Computed values

| Compound | Space group | Case | Functional | Remark | Magnetic moment [μ_B/atom] | experiment |
|---|---|---|---|---|---|---|
| Sr2IrNiO6 | I4/m | - | DFT (r2SCAN) | - | 0.50 | - |
| MnHfO3 | R-3 | - | mBEEF | - | 0.00 | - |
| CaFeOTe | P2_1/m | - | TASK | - | 0.00 | - |
| hexagonal Gd2O3 | P-3m1 | +2.25% shear strain between [1-100] and [0001] | DFT (PBEsol) | - | 2.80 | - |
| MnPd5 | Cmmm | - | optB88-vdW | - | 0.80 | - |
| FePtNi | I4mm | - | DFT (r2SCAN) | - | 1.40 | - |
| Fe2BiSbO8 | Immm | - | TASK | - | 0.00 | - |
| 1T-vanadium(IV) telluride | - | - | r²SCAN+D3(BJ) | - | 0.42 | - |
| TaCoCu4 | F-43m | in the TaIrCu4 lattice | DFT (PBEsol) | - | 0.01 | - |
| CrPb3SeTe3 | R3m | - | AM05 | - | 0.50 | - |
| dimanganese phosphide | P4/nmm | in the Mn2As lattice | optB88-vdW+SOC | - | 1.89 | - |
| stannite copper manganese tin sulfide | I-42m | +0.5% isotropic strain within the (110) plane | DFT (PBEsol) | - | 0.60 | unstrained Cu2MnSnS4 (I-42m): saturation moment per atom 0.5875 μB (in a saturating field, 1.4 K, vibrating-sample magnetometry) |
| VCo3Al2 | P4/mmm | - | DFT (PBEsol) | - | 0.36 | - |
| NaBaAgVSe4 | I-4 | - | HISS | - | 0.12 | - |
| Ba2CrVSO5 | I4mm | - | AM05 | not the ground state | 0.30 | - |
| MnPd2 | Immm | - | PBEsol+SOC | not the ground state | 1.49 | - |